Calculated properties

formula; symmetry; case; method; result; experiment
orthorhombic YVO3; -; -; r2SCAN+U; "maximum magnetic moment on an individual atom 1.47 μB; net magnetization 0.00 T; lowest energy among non-FM spin configurations, referenced to FM -26.7 meV per magnetic atom"; ordered moment = 1.72 μB (for V, at 10 K, by neutron diffraction, on a single crystal)
titanium ruthenium oxide (TiRu7O16); Immm, no. 71; -; DFT (r2SCAN); "shear elastic modulus 106 GPa; Young's modulus of elasticity 279 GPa"; -
hexagonal WC; P-6m2, no. 187; -; r2SCAN+rVV10; net magnetic moment μ 0.00 Bohr magnetons per atom; -
Zr5O2N5; C2/m, no. 12; (001) slab; DFT (r2SCAN); surface energy 1.46 J/m2; -
Be2SnSiP4; I-4, no. 82; -; DD-r2SCANH with spin-orbit coupling; DD-r2SCANH minimum direct gap minus fundamental gap 0.35 eV; -
calcium silver selenide (CaAg2Se2); P-3m1, no. 164; -; DFT (r2SCAN); atomic volume 23.1 Å^3/atom; -
kesterite Ag2ZnSnTe4; -; -; HSE06+D3; calculated energy band gap 1.01 eV; -
strontium gallium arsenide (SrGa2As2); P2/m, no. 10; neutral Ga vacancy (VGa); r2SCAN+rVV10; change in total supercell magnetisation on introducing a vacancy 0.00 μB; -
calcium molybdenum oxide (Ca2Mo3O8); P-1, no. 2; -; r2SCAN+U; calculated minimum direct band gap 1.62 eV; -
lanthanum gallium bromide (La3GaBr3); Pm-3m, no. 221; -; r2SCAN+rVV10; calculated energy band gap 0.00 eV; -
B2 NiAl; Pm-3m; -; r2SCAN, from the Fermi surface; ⟨ħω_p⟩ 7.34 eV; -
Ag6SiO4(SO4); I41/amd, no. 141; Fe-for-Si substitution (FeSi); r2SCAN, against HSE06's band edges; "acceptor ionization energy 0.63 eV; energy separation between the deepest defect level and the nearest band edge 0.28 eV"; -
Ti-Re-Pt compound Ti3Re2Pt; P4/mmm, no. 123; (110) slab; DFT (r2SCAN); surface energy 2.68 J/m2; -
Cs-K compound CsK3; P63/mmc, no. 194; (10-13) slab; r2SCAN+rVV10; surface energy 0.13 J/m2; -
scandium uranium nitride (Sc3UN4); I4/mmm, no. 139; -; DFT (r2SCAN); "maximum magnetic moment on an individual atom 0.94 μB; net magnetization 0.00 T; Fermi-level spin polarization magnitude 0.00 %; lowest energy among non-FM spin configurations, referenced to FM -26 meV per magnetic atom"; -
LiNbO3-type ZnSnO3; R3c, no. 161; vacancy: Zn; r2SCAN, with the LDA for the positron; "positron lifetime in the defect-free lattice 148 ps; positron weight inside a 2 Å radius of the zinc vacancy centre 79 %"; -